C2H12B2N2 (P21/c): theory against experiment

Volume. Experiment gives 7.55 Å³/atom (100 K, diffraction). Calculations give 7.275 Å³/atom with PET-MAD-S 1.6+D3(BJ) (machine-learned potential), 6.481 Å³/atom with DFT-LDA, 6.852 Å³/atom with PET-OMAD-S+D3(BJ) (machine-learned potential), 7.229 Å³/atom with rVV10, 8.23 Å³/atom with BEEF-vdW, 7.124 Å³/atom with r²SCAN+rVV10, 7.228 Å³/atom with r²SCAN+D4+SOC and 7.154 Å³/atom with r²SCAN+D3(BJ).